Computed values

1. CoRuNi4Cu6 (No. 8): r2SCAN (remark: doubtful: it includes the strain energy of another functional's geometry) formation enthalpy 0.09 eV per atom
2. rutile SnO2 (P42/mnm): optB88-vdW calculated gap between the highest occupied and lowest unoccupied levels 0.055 eV
3. SrMg4Pd2 (P42/mnm): SG4 N(E) within ~0.4 eV of EF 0.427 states/eV per atom
4. ZrNb2Mo2(001) surface (No. 63), 7.0 Å thin film: r2SCAN+rVV10 workfunction 4.73 eV
5. Mn3FeAl4 (No. 123): PBEsol+DMFT maximum dynamically screened moment of a d shell in the paramagnetic state 2.104 μ_B, largest instantaneous d-shell magnetic moment 2.652 μ_B
6. zirconium disulfide (No. 166), two-dimensional structure, 3 layers thick: r2SCAN+D3(BJ)-ATM calculated energy gap 1.35 eV; vs observed: bulk ZrS2 (1T octahedral layered, P-3m1): band gap = 1.68 eV
7. Zr2TiSe6 (No. 164), neutral vacancy on the Se sublattice (V_Se) (site 3 of 3), relative to the pure elements, supercell of 36 atoms: rVV10 formation energy E_f 3.31 eV
8. Ti2ZnAl3 (P63/mmc), (10-10) surface, 8.9 Å film: BEEF-vdW workfunction 4.33 eV
9. TaRu2 (I41/amd): HSE06 calculated energy gap 0.00 eV
10. Zr4CuP (P4/mcc), neutral Zr-on-Cu antisite, 24-atom cell: LDA N(E) within ~0.4 eV of EF 0.889 states/eV per atom
11. AsOF (No. 9), Ge atom occupying an As lattice site (Ge_As), 1-in-12 replacement: rVV10 net μ_spin per cell 1 μ_B
12. Ti8C5 (No. 166), Ir atom occupying a Ti lattice site (Ir_Ti) (3-fold site), 1-in-16 replacement: r2SCAN N(E) within ~0.4 eV of EF 0.492 states/eV per atom
13. In3Ga4AsSb6 (No. 1), neutral antisite Ga on the In sublattice (Ga_In) (site 3 of 3), relative to the pure elements, supercell of 28 atoms: N12 formation energy E_f -0.24 eV
14. CaCuBN (No. 129): r2SCAN lattice parameter a 3.519 Å, length of lattice vector c 7.881 Å
15. Cu5Zn6 (No. 71): PBEsol N(E) within ~0.4 eV of EF 0.271 states/eV per atom
16. HfZrMnFe (F-43m), neutral Zr vacancy, 32-atom cell, from the pure elements: SevenNet-l3i5 (machine-learned potential) formation energy E_f 3.33 eV
17. chalcopyrite Ga0.5Al0.5As(110) surface (No. 122), 10.0 Å thin film: mBEEF valence band maximum below the vacuum level 5.59 eV
18. Au2Ni3Sn2 (No. 166): HSE12s calculated energy gap 0.00 eV
19. BaSrMgTaO6 (No. 216), neutral vacancy on the O sublattice (V_O), supercell size: 40 atoms: r2SCAN N(E) within ~0.4 eV of EF 0.540 states/eV per atom
20. Ti4FeRh (P4/mmm): PBEsol V/N 14.2 Å³ per atom
21. scandium disilicide (No. 15), W atom occupying a Sc lattice site (W_Sc), 1-in-16 replacement: r2SCAN lattice parameter a 5.198 Å, lattice constant b 5.198 Å, length of lattice vector c 14.95 Å, mean dopant-site bond length (CN = 10) 2.734 Å, atomic volume change ΔΩ/Ω0 -1.934 %
22. Pt8Sn (I4/mmm), (100) surface, 8.4 Å film: TASK workfunction 4.91 eV
23. NbRh (Pmma), (001) surface, 9.6 Å film: HSE06 (remark: doubtful: it includes the strain energy of another functional's geometry) surface energy per unit area 2.48 J/m2
24. RbCrCl3 (C2/c), (100) surface, 12.0 Å film: MACE-MPA-0 (machine-learned potential) (remark: not the ground state) surface energy per unit area 0.11 J/m2
25. Zn3SSeTe(100) surface (No. 44), 8.1 Å thin film: PBEsol valence band maximum below the vacuum level 5.30 eV
26. Ag2MnGeS4 (No. 82), As atom occupying a S lattice site (As_S), 1-in-16 replacement: r2SCAN net μ_spin per cell 1 μ_B, maximum local spin moment 4.300 μ_B
27. Zr2CuSi4 (Cmcm), (001) surface, 9.2 Å film: LDA workfunction 4.65 eV
28. RhPd5(100) surface (No. 65), 7.7 Å thin film: SG4 (remark: doubtful) N(E) within ~0.2 eV of EF 2.136 states/eV per atom
29. tungsten digermanide, (101) thin film, ca. 12 Å thick: r2SCAN N(E) within ~0.2 eV of EF 0.379 states/eV per atom
30. ScIr2NiB (No. 123), neutral vacancy on the Sc sublattice (V_Sc), supercell size: 30 atoms: r2SCAN (remark: doubtful: the average over energy may be far from the value at the Fermi level itself, and can even change the other way) N(E) within ~0.4 eV of EF 0.540 states/eV per atom
31. ZrW2MoSe3S5 (Pm): LDA (remark: doubtful: it includes the strain energy of another functional's geometry) formation enthalpy -0.94 eV per atom
32. SrIn5(10-10) surface (No. 191), 13.4 Å thin film: PBEsol workfunction 4.04 eV